K2TiF6 (P-3m1): theory against experiment

Lattice constant a
- lab: 5.71 Å (trigonal)
- lab: 5.72 Å (J1_13 type)
- lab: 5.715 Å (trigonal)
- calculated, DFT (r2SCAN): 5.7 Å
- calculated, DFT-PBEsol: 5.71 Å
- calculated, DFT-PBE: 5.816 Å

Highest zone-center phonon (calculated without LO-TO splitting)
- lab: 614 cm⁻¹ (trigonal, powder, Raman and INS)
- calculated, DFT (r2SCAN): 604.9 cm⁻¹
- calculated, DFT-PBEsol: 590.9 cm⁻¹
- calculated, r2SCAN+rVV10: 610 cm⁻¹
- calculated, MACE-MPA-0 (machine-learned potential): 575.1 cm⁻¹

Volume
- lab: 14.63 Å³/atom (diffraction)
- calculated, r2SCAN+U: 14.42 Å³/atom
- calculated, PET-OMat-S (machine-learned potential): 15.56 Å³/atom
- calculated, PET-MAD-S 1.6 (machine-learned potential): 14.35 Å³/atom
- calculated, PBE0: 15.13 Å³/atom
- calculated, DFT (r2SCAN): 14.39 Å³/atom
- calculated, DFT-PBEsol: 14.56 Å³/atom
- calculated, hybrid DFT (HSE06): 15.13 Å³/atom
- calculated, MACE-MPA-0 (machine-learned potential): 15.64 Å³/atom
- calculated, AM05: 15.22 Å³/atom
- calculated, SCAN: 14.12 Å³/atom
- calculated, r2SCAN+U+rVV10: 13.99 Å³/atom
- calculated, DFT-PBE: 15.53 Å³/atom
- calculated, DFT (LDA): 13.15 Å³/atom
- calculated, SevenNet-0 (machine-learned potential): 15.61 Å³/atom

Lattice constant c
- lab: 4.66 Å (J1_13 type)
- lab: 4.65 Å (trigonal)
- lab: 4.656 Å (trigonal)
- calculated, DFT-PBEsol: 4.641 Å
- calculated, DFT (r2SCAN): 4.603 Å
- calculated, DFT-PBE: 4.77 Å

Density
- lab: 3.012 g/cm³ (relative density)
- lab: 2.992 g/cm³ (293 K)
- calculated, DFT (r2SCAN): 3.08 g/cm³
- calculated, DFT-PBE: 2.853 g/cm³
- calculated, DFT-PBEsol: 3.041 g/cm³
- calculated, r2SCAN+U: 3.07 g/cm³
- calculated, r2SCAN+U+rVV10: 3.17 g/cm³
- calculated, PBE0: 2.93 g/cm³
- calculated, hybrid DFT (HSE06): 2.93 g/cm³
- calculated, r2SCAN+rVV10: 3.17 g/cm³